We ran DFT (r2SCAN) on Pt4Se5Te3 (P3m1) (remark: doubtful: it includes the strain energy of another functional's geometry) and found that its enthalpy of formation is -0.40 eV atom⁻¹.
We ran DFT (PBEsol) on 4H-silicon carbide (P63mc before relaxation) and found that its calculated bandgap is 2.11 eV. In the lab, it shows a band gap of 3.26 eV (4H, indirect).
When InAl3O6 (R3) (-1.5% biaxial strain in the (11-20) plane) is calculated with SevenNet-0+D3(BJ) (machine-learned potential), the strain energy is 4.997 meV per atom and the half-trace of the in-plane stress tensor (compression negative) is -5.732 GPa.
We ran HSE06@PBE on ordered Mg$_{0.5}$Zn$_{0.5}$O (Cm, No. 8) and found that its calculated smallest direct gap is 3.711 eV. In the lab, Mg0.5Zn0.5O (alloy, P63mc) shows a band gap of 4.5 eV (film).
We ran DFT (PBEsol) on Ga$_{8}$P$_{3}$NAs$_{4}$ (R3m, No. 160) and found that its volume is 20.1 Å3/atom.
When CoRu$_{7}$ (Amm2, No. 38) is calculated with GFN1-xTB (tight binding), the bulk modulus B is 218 GPa.
When wurtzite aluminum nitride (P6$_{3}$mc, No. 186) is calculated with r2SCAN+D4, the static k value is 8.1. When it is measured, the static permittivity is 9.1 (hexagonal).
We ran DFT (r2SCAN) on Ni$_{2}$Pd$_{2}$GeSi$_{3}$ (Pm, No. 6) (under biaxial strain of +1.5% in the (010) plane) and found that its a-axis lattice constant is 5.527 Å, its unit cell dimension b is 3.334 Å, its c lattice constant is 6.016 Å, its density is 7.296 g/cm3, its avg. NN distance r$_{NN}$ is 2.366 Å and its shortest Ge–neighbor distance in the first coordination shell is 2.418 Å.
When ordered IrGe$_{0.5}$Si$_{0.5}$ (P2$_{1}$/m, No. 11) is calculated with PET-OMat-S (machine-learned potential), the bulk modulus B is 190 GPa.
We ran PET-MAD-S 1.6 (machine-learned potential) on ordered GaSb$_{0.5}$As$_{0.5}$ (P-4m2, No. 115) (+2.25% shear, axes [100] and [001]) and found that its strain energy is 2.109 meV per atom and its shear stress σ$_{s}$ is 1.106 GPa.
When PdPtNi2Si4 (Pm) (+1.5% uniaxial strain along [010]) is calculated with SCAN, the DOS within ~0.2 eV of E$_{F}$ is 0.244 states/eV per atom.
When Ni$_{6}$HfGe$_{3}$Si$_{3}$ (P-6m2, No. 187) ((0001) in-plane biaxial strain of -2.25%, no out-of-plane cell relaxation) is calculated with DFT (PBEsol), the avg. NN distance r$_{NN}$ is 2.387 Å, the shortest Si–neighbor distance in the first coordination shell is 2.349 Å and the maximum first-shell bond length around silicon is 2.622 Å.
When WTa$_{3}$C$_{4}$ (C2/m, No. 12) (under biaxial strain of -1.5% in the (001) plane) is calculated with DFT (PBEsol), the calculated bandgap is 0.00 eV.
We ran rSCAN on trisilver phosphide (Ag$_{3}$P) (Pmm2, No. 25) and found that its calculated bandgap is 0.00 eV.
When CdZnSeTe (Pmm2, No. 25) (uniaxially strained by -1% along [010]) is calculated with DFT (PBEsol), the average electron effective mass is 0.06 m_0.
When a 2D sheet of InSbTe$_{3}$ (in-plane strain: +1.5%, biaxial) is calculated with DFT (PBE) (remark: doubtful), the E$_{vac}$ − E$_{CBM}$ is 4.61 eV.